AsVSe₄ (space group P6̄m2) by LDA -> magnetic moment 0.14 Bohr magnetons per atom
In3GaSe2S2 (space group P3m1), +1.5% biaxial strain in the (0001) plane by PBE+D3(BJ) -> volume 27.0 A^3/atom
ordered AlAs₀.₂₅P₀.₇₅ (space group P4̄3m) by PET-MAD-S 1.6 (machine-learned potential) -> empirical Vickers hardness estimate 6.808 GPa, aggregate compressional wave velocity VP 7.086 km s⁻¹, speed of sound (shear waves, polycrystal) 4.076 km s⁻¹, elastic-constant Debye temperature TD 487.8 K
Hf₃Fe₂Ge₃ (space group Cmcm) by PBE -> largest local magnetic moment (spin contribution) 0.000 Bohr magnetons
titanium orthosilicate (space group P2), uniaxial strain ε = -3% along [001] by PBEsol -> total energy per atom referenced to zero strain 1.776 meV atom⁻¹, stress along the uniaxial loading direction (positive for tension) -1.161 GPa
GeZn₂O₃ (space group Cm), lattice fixed to that of CdZn₂O₃ by RPBE (remark: doubtful) -> hole eff. mass (directional harmonic avg.) 4.292 m_e
Hf₂RuNi (space group P4/mmm) by PBE -> volume 16.7 A^3/atom
sinoite (disilicon dinitride oxide) by PBEsol+D3(BJ) -> volume 11.7 A^3/atom; vs experimental value: volume 11.81 Å³/atom (diffraction)
FeCo₂NiB₄ (space group Pm) by MACE-MPA-0 (machine-learned potential) -> volume 7.8 A^3/atom
AgSi₄ (space group Fmmm) by PBEsol -> D(E) averaged from about 0.4 eV below to about 0.4 eV above EF 0.312 states/eV per atom, max. Γ phonon freq. (computed cell) 458.7 cm-1
Ti₂VSe₃Te₃ (space group P3m1), lattice fixed to that of Hf₂VSe₃Te₃ by PBE+D3(BJ) -> average nearest-neighbor distance 2.622 Å, ⟨d⟩ from the Ti site to its 6 NNs 2.676 Å
BiSbNb2Cl16 (space group C2), +1% uniaxial strain along [010] by PBE+D3(BJ) -> total energy per atom referenced to zero strain 0.037 meV atom⁻¹, stress along the uniaxial loading direction (positive for tension) 0.103 GPa
indium antimonide (space group Pmmn) by LDA (remark: doubtful) -> volume 26.9 A^3/atom; vs experimental value: InSb (F-43m): volume 33.85 Å³/atom (diffraction)
WO3 (space group Pm-3m), +1.6% biaxial strain in the (001) plane by r2SCAN -> calculated energy gap 0.81 eV; vs experimental value: unstrained WO3 (P21/c): band gap 2.72 eV
lithium orthotellurate (space group R3̄) by GLLB-SC -> calculated energy gap 5.86 eV
PbSiGe₂ (space group P3m1) by PET-OMAD-S (machine-learned potential) -> shear modulus (VRH average) 21.51 GPa, modulus of elasticity (Hill average) 56.97 GPa, single-crystal elastic constant C11 84.37 GPa, single-crystal elastic constant C12 44.35 GPa, single-crystal elastic constant C13 29.52 GPa, single-crystal elastic constant C33 110.8 GPa
MgCoO₂ (space group P3m1) by rigid-ion Morse (force field) (remark: not the ground state) -> shear modulus (VRH average) 31.45 GPa, modulus of elasticity (Hill average) 86.63 GPa, single-crystal elastic constant C11 170.5 GPa, single-crystal elastic constant C12 111.2 GPa, single-crystal elastic constant C13 98.60 GPa, single-crystal elastic constant C33 124.5 GPa
Re₆IrPd (space group P6̄m2), lattice fixed to that of Mn₆IrPd by PBE -> calculated energy gap 0.00 eV
Rb₂TeCl₃I₃ (space group R3m) by PET-OMat-S (machine-learned potential) -> volume 42.1 A^3/atom
In₄GaAsSb₄ (space group R3m) by TPSS -> D(E) averaged from about 0.2 eV below to about 0.2 eV above EF 0.036 states/eV per atom
ordered Sc₀.₅Al₀.₅N (space group P3̄m1), +3.6% [11̄00]/[0001] shear strain by revTPSS -> calculated lowest direct bandgap 1.297 eV
MoTe2 (space group Pa-3) by PET-OMat-S (machine-learned potential) -> aggregate compressional wave velocity VP 3.800 km s⁻¹, speed of sound (shear waves, polycrystal) 1.890 km s⁻¹, elastic-constant Debye temperature TD 214.6 K
CuBiNF (space group P3m1) by WC -> single-crystal elastic constant C44 -44.93 GPa
Mo3ReS8 (space group Pmm2), +3% uniaxial strain along [100] by PBE+D3(BJ) -> cell length a 3.226 Å, lattice constant b 11.96 Å, lattice constant c 5.413 Å, volumetric mass density 5.810 g/cm³, average nearest-neighbor distance 2.388 Å, d_min(Mo–first shell) 2.392 Å